HSE06+D3 gives CdAlSbTe (Pmn21) a computed energy band gap of 2.0 eV.

HSE06 gives Ga5AgSe8 (Amm2) a computed energy band gap of 1.2 eV.

GGA-PBEsol predicts that Tc5Si3 (I4/mcm) has a computed energy band gap of 0.0 eV.

r2SCANh predicts that Al8In23LuP32 (P-42m) has a computed energy band gap of 2.3 eV.

HSE06 gives GaCdCuS3 (C222_1) a computed energy band gap of 1.9 eV.

G0W0 with spin-orbit coupling gives GaZn2AgS4 (I-42m) a computed energy band gap of 2.9 eV.

TASK predicts that Al3InTe4 (P6_3mc) has a computed energy band gap of 1.9 eV.

Measurements on ZnBa2TeO6 (R-3m) find a band gap of 3.52 eV (12-layer polytype, powder, UV-visible absorption). HSE06 gives ZnBa2TeO6 (R-3m) a computed energy band gap of 4.0 eV.

GW (G0W0@r2SCAN) gives AcTaO4 (Cmc21) a computed energy band gap of 5.2 eV.

PBE0 predicts that NiMg4Ca7O12 (P3m1) has a computed energy band gap of 5.7 eV.

Experimentally, BaZrS3 (Pnma) has a band gap of 1.78 eV (powder, diffuse reflectance). r2SCANh gives perovskite barium zirconium sulfide a computed energy band gap of 1.9 eV.

DD-r2SCANH with spin-orbit coupling gives MgLa2O2Se2 (P4_2/nmc) a computed energy band gap of 4.1 eV.

r2SCAN+rVV10 predicts that Bi2MnEr6 (P-62m) (remark: 4f levels left out) has a computed energy band gap of 0.0 eV.

HSE06 predicts that PtCs2As2 (Cmcm) has a computed energy band gap of 1.6 eV.

Measurements on Bi4Pb7Se13 (C2/m) find a band gap of 0.29 eV (monoclinic). HSE06 gives Bi4Pb7Se13 (C2/m) a computed energy band gap of 0.9 eV.

r2SCANh predicts that Al16C8SeS7 (I-4) has a computed energy band gap of 2.5 eV.